Simulation summary

At the HISS level, a (110) slab of Pd5V2 (C2/c) (8.7 Å film) shows an electronic DOS in a window of about ±0.2 eV centered on the Fermi energy of 0.264 states/eV per atom, a spin polarization near the Fermi level of 8.11 % and a maximum spin magnetic moment on a single atom of 2.486 μ_B. At the DFT (r2SCAN) level, a (001) surface slab of CoCr3 (about 8 Å thick ({110} on the underlying cubic axes), with Cu for the outermost Co) (remark: doubtful) shows a magnetization M of 0.80 μB per atom. According to PBEsol+D3(BJ), a (010) slab of ordered AgCl0.5Br0.5 (Fmm2) (17.7 Å film) (remark: doubtful: it includes the strain energy of another functional's geometry) has a surface energy σ of 0.18 J m-2. At the r²SCAN+D3(BJ) level, C6FeN6Sn2 (P-3) shows a lattice parameter a of 7.184 angstrom, a c-axis length of 5.259 angstrom, a mass density of 3.174 g/cm³, a mean distance to the closest neighbouring atom of 1.356 angstrom and a mean interlayer d-spacing of 5.259 angstrom. Experimentally, C6FeN6Sn2 (P-3) has a = 7.181, c = 5.364 Å (Rietveld refinement of X-ray and neutron powder diffraction). According to DFT (r2SCAN), a (101) slab of In5IrRh4 (P4/mmm) (12.2 Å film) has an electronic DOS in a window of about ±0.2 eV centered on the Fermi energy of 0.460 states/eV per atom. According to hybrid DFT (HSE06), a gallium substitutional on germanium (4-fold site) in Ge3MgRh4Sr2 (C222) (1 in 9) has a substitutional energy of 0.00 eV. At the DFT (r2SCAN) level, CuGa2Hf2 (P4/mbm) (remark: doubtful) shows an electronic DOS in a window of about ±0.2 eV centered on the Fermi energy of 0.354 states/eV per atom. At the hybrid DFT (HSE06) level, ordered Ga0.4Al0.6N (I-4m2) shows a computed max. energy gap near E_F of 4.274 eV and a computed E_LUMO − E_HOMO of 4.274 eV. Experiment gives Ga0.4Al0.6N (alloy, wurtzite, P63mc) a band gap of 4.72 eV (film, 295 K, optical transmission). According to WC, a (10-11) slab of IrRu4 (R-3m) (9.2 Å film) has an electronic DOS in a window of about ±0.2 eV centered on the Fermi energy of 1.302 states/eV per atom. According to DFT (r2SCAN), a cobalt substitutional on silicon in ilmenite-type O3SiZn (1 in 14) (remark: doubtful: the run may have ended in a false, metastable or unconverged electronic or spin state) has a lattice parameter a of 4.770 angstrom, a c-axis length of 13.75 angstrom, an average bond length at the dopant site (6 nearest neighbors) of 1.936 angstrom and a change in average atomic volume of 0.779 %. According to DFT (PBEsol), ordered Sc0.2Al0.8N (Immm) has a volume of 8.9 Å^3/atom. According to hybrid DFT (HSE06), a (100) slab of ordered Mg0.2Cd0.8Se (I-4) (4.8 Å film) has a computed energy band gap of 2.42 eV. According to DFT (PBEsol), a (11-20) slab of BrEu2P (R-3m) (6.3 Å film) has an electronic DOS in a window of about ±0.2 eV centered on the Fermi energy of 1.958 states/eV per atom, a spin polarization near the Fermi level of 99.98 % and a maximum spin magnetic moment on a single atom of 6.851 μ_B. At the DFT (r2SCAN) level, an iron substitutional on titanium in Cr3Si-type PtTi3 (1 in 24) (remark: doubtful: the cells may be in different spin or electronic states, so their differences needn't come from the stated change) shows an electronic DOS in a window of about ±0.4 eV centered on the Fermi energy of 0.908 states/eV per atom. According to DFT (r2SCAN), the (311) surface of WRh3 (Pm-3m) (10.4 Å film) has a mean distance to the closest neighbouring atom of 2.553 angstrom, a vertical distance between the film's topmost and bottommost nuclei of 9.158 angstrom and a minimum interatomic distance of 2.404 angstrom. According to rVV10, a neutral sulfur-on-tellurium antisite defect (site 2 of 2) in ordered W0.25Mo0.75STe (P-6m2) (48-atom cell) has a computed E_LUMO − E_HOMO of 0.000 eV. According to PBEsol+DMFT, Fe4WZn (F-43m) has a largest persistent d-electron local moment in the paramagnet of 0.919 μ_B and an instantaneous d-shell moment (maximum over sites) of 1.984 μ_B. According to DFT (r2SCAN), the (110) surface of Mg3La4Ge (P4/mmm) (8.3 Å film) has an electronic DOS in a window of about ±0.2 eV centered on the Fermi energy of 0.912 states/eV per atom. According to TM, a chlorine substitutional on carbon in 211 MAX phase AlCV2 (1 in 8) has an electronic DOS in a window of about ±0.4 eV centered on the Fermi energy of 0.594 states/eV per atom. At the DFT (PBEsol) level, a neutral yttrium-on-vanadium antisite defect in Ir3VY2 (R-3m) (24-atom cell) shows an electronic DOS in a window of about ±0.4 eV centered on the Fermi energy of 0.561 states/eV per atom. At the SOGGA level, a neutral cobalt-on-platinum antisite defect (5-fold site) in Ca2CoPt3Si4 (P-4m2) (30-atom cell) (remark: doubtful) shows a cell spin magnetic moment of 1.697 μ_B. At the DFT (r2SCAN) level, In substituting for Cu in Ti4Cu2O (Fd-3m) (1 in 8) shows a lattice parameter a of 11.49 angstrom, an average bond length at the dopant site (12 nearest neighbors) of 2.798 angstrom and a change in average atomic volume of 2.603 %. At the DFT (PBEsol) level, neutral interstitial oxygen in Al8Hf2Ir (P4/mmm) (33-atom cell) shows an electronic DOS in a window of about ±0.4 eV centered on the Fermi energy of 0.357 states/eV per atom. According to SCAN+rVV10, a lead substitutional on bismuth in Bi3Pd3Sb (R-3) (1 in 12) (remark: doubtful: it includes the strain energy of another functional's geometry) has a substitutional energy of -0.12 eV. According to DFT (PBEsol), AuLa5Sn2 (Pbam) has a volume of 31.4 Å^3/atom. According to DFT (PBEsol), Ca2CuPt3 (R-3m) has a C33 of 214.2 GPa, a C44 of 43.75 GPa, a Hill-averaged Poisson ratio of 0.309, a longitudinal sound speed in the polycrystalline material of 4.288 km/s, a v_t (polycrystal) of 2.254 km/s and a Θ_D (elastic) of 288.1 K. According to DFT-LDA, an arsenic substitutional on selenium (next to 3 Bi) in Bi2Ca2Se5 (P-3m1) (5% As) (remark: doubtful: the moment doesn't fit the electron count, so bands are partly filled on this k-mesh) has a computed max. energy gap near E_F of 0.488 eV and a computed E_LUMO − E_HOMO of 0.000 eV. At the hybrid DFT (HSE06) level, O5TaV (Pnma) shows a computed max. energy gap near E_F of 3.488 eV and a computed E_LUMO − E_HOMO of 3.488 eV. According to HISS, a (11-20) slab of ClHOSr (P63mc) (10.3 Å film) has a computed minimum direct band gap of 6.534 eV. At the DFT-LDA level, a (110) slab of MoNi2Zn (P4/mmm) (5.6 Å film) (remark: doubtful) shows an electronic DOS in a window of about ±0.2 eV centered on the Fermi energy of 0.914 states/eV per atom. At the hybrid DFT (HSE06) level, CdPb2STe2 (P-3m1) shows a computed minimum direct band gap of 1.244 eV. According to AM05, a neutral vacancy on the titanium sublattice in O3-type NaS2Ti (28-atom cell, from the pure elements) (remark: doubtful: it includes the strain energy of another functional's geometry) has a formation enthalpy of 3.04 eV.